UGe2 (uranium digermanide) (space group Cmmm, #65), biaxially strained by +4.5% in the (100) plane
functional: HSEsol
net moment: 0.64 μB/atom
lab value: unstrained UGe2 (Cmmm): saturation moment per atom = 0.47 μB (single crystal, 2 K, SQUID magnetometry)

Rb3MnO4 (space group I-42m)
functional: DFT (PBEsol)
net moment: 0.25 μB/atom

MnRe2O8 (manganese(II) perrhenate) (space group P-3m1, #164), biaxially strained by +1% in the (0001) plane
functional: DFT (PBEsol)
remark: not the ground state
net moment: 0.45 μB/atom

Ti2Co4CuRh (space group P4/mmm), at 5 GPa
functional: r2SCAN meta-GGA
remark: doubtful
net moment: 0.46 μB/atom

CdMnSSe (space group Pmm2, #25)
functional: TM
net moment: 1.25 μB/atom

Fe2P2N3Br3 (space group P1, #1)
functional: MS0
net moment: 0.00 μB/atom

LiNi5 (space group P-62m)
functional: r2SCAN meta-GGA
net moment: 0.53 μB/atom

Mo2Ru7Co3 (space group Pm, #6)
functional: DFT (PBEsol)
net moment: 0.03 μB/atom

FeI4 (space group I-42m, #121)
functional: SOGGA11
net moment: 0.80 μB/atom

TaMnIr6 (space group P4/mmm, #123), spin-parallel state
functional: MGGAC
net moment: 0.42 μB/atom

FeCo2InN (space group P4/mmm, #123)
functional: r2SCAN meta-GGA
net moment: 0.87 μB/atom

gamma′-trinickel aluminide, uniaxially strained by +0.8% along [111]
functional: DFT (PBEsol)
net moment: 0.17 μB/atom
lab value: unstrained Ni3Al (L12, Pm-3m): saturation moment per atom = 0.0575 μB

Pt2PdMn3 (space group P3m1, #156), magnetic ordering: ferromagnetic
functional: v2-sregTM
net moment: 1.67 μB/atom

Mn4Co8SnPb3 (space group Pm-3m, #221)
functional: DFT (PBEsol)
net moment: 1.27 μB/atom

CrPt5 (space group Pm, #6)
functional: r2SCAN meta-GGA
net moment: 0.00 μB/atom

Ca2CoAlO6 (space group C2/m)
functional: HSE06 hybrid DFT
net moment: 0.20 μB/atom

Ca2YRuO6 (space group C2/m, #12), constrained to the Ca2ScRuO6 lattice
functional: HSE06 hybrid DFT
net moment: 0.30 μB/atom

NpH3 (neptunium trihydride) (space group P-3m1, #164)
functional: DFT (PBEsol)
net moment: 0.00 μB/atom

NiCrSb2 (space group P63/mmc, #194), constrained to the NiWSb2 lattice
functional: DFT (PBEsol)
net moment: 0.58 μB/atom

Fe2Cr3O12 (space group P21/c, #14), constrained to the Fe2Se3O12 lattice
functional: DFT (PBEsol)
net moment: 0.59 μB/atom

FeB (iron monoboride) (space group Cmcm, #63)
functional: r2SCAN-L
net moment: 0.70 μB/atom
lab value: FeB (FeB type, Pnma): saturation moment per atom = 0.56 μB (bulk magnetic measurements)

Ba2CoZnO2S2 (space group P3m1, #156), (0001) in-plane biaxial strain of +3.6%, no out-of-plane cell relaxation
functional: r2SCAN meta-GGA
net moment: 0.38 μB/atom

KReF6 (space group Fm-3m)
functional: DFT-LDA
net moment: 0.25 μB/atom

NiF3 (nickel trifluoride) (space group Pm-3m, #221)
functional: LDA+U
remark: doubtful
net moment: 0.25 μB/atom

Sc2MnAgC (space group P4/mmm)
functional: r2SCAN meta-GGA
remark: not the ground state
net moment: 0.61 μB/atom

Ta5VCo10 (space group Immm, #71), biaxially strained by +3% in the (001) plane
functional: DFT (PBEsol)
net moment: 0.12 μB/atom

CuMn2O4 (space group Fd-3m), spins tetrahedral
functional: DFT-LDA
net moment: 0.00 μB/atom

LaCmBr3Cl3 (space group P-6, #174), uniaxially strained by -3% along [11-20]
functional: HSE06 hybrid DFT
net moment: 0.88 μB/atom

Sc3CoPt2 (space group P4/mmm), at 12 GPa
functional: r2SCAN meta-GGA
remark: doubtful
net moment: 0.15 μB/atom

Fe4MnCoPt4Ni2 (space group P4mm)
functional: DFT (PBEsol)
net moment: 1.60 μB/atom

EuAuP (space group I-4m2)
functional: HSE06 hybrid DFT
net moment: 2.33 μB/atom

V2CoNiSi2 (space group P-4m2, #115), (001) in-plane biaxial strain of +1%, no out-of-plane cell relaxation
functional: DFT (PBEsol)
remark: doubtful
net moment: 0.09 μB/atom